Computed values

* SnO [R-3m], on the lattice of NiO: LDA maximum zone-centre phonon frequency ω_max of the modelled cell 645.6 cm-1
* InAuNi2Sb [#156], on the lattice of Ni2CuInSb: PBEsol theoretical band gap Eg 0.00 eV
* ordered PbS0.4Te0.6 [#139]: PBEsol (remark: doubtful: the gap is so narrow that the bands may be inverted) harmonic mean of the directional hole effective masses 0.121 m₀
* ordered Ge0.4Si0.6 [#44], +1% uniaxial strain along [001]: HSE03 theoretical smallest valence-to-conduction band gap at the same k-point 0.871 eV
* BiSbTe3, sheet: rSCAN effective mass of electrons 0.11 m₀
* L12 GaPt3: RPBE mean carrier speed at the Fermi energy 3.616 10⁵ m/s
* Ag2Te [#139]: r2SCAN enthalpy of formation -0.05 eV per atom [expt.: Ag2Te (monoclinic, P21/c): formation enthalpy = -0.124 eV/atom (298 K)]
* CuO [#186]: PBEsol DOS within ~0.2 eV of EF 1.114 states/eV per atom, polycrystalline shear modulus in the Voigt-Reuss-Hill approximation 19.71 GPa, Young's modulus (Voigt–Reuss–Hill average) 56.66 GPa, elastic stiffness c11 156.3 GPa, elastic stiffness c12 129.2 GPa, elastic stiffness c13 143.7 GPa [expt.: CuO (C2/c): shear modulus = 47 GPa (polycrystal, measured elastic data extrapolated to full density), Young's modulus = 125 GPa (polycrystal, measured elastic data extrapolated to full density)]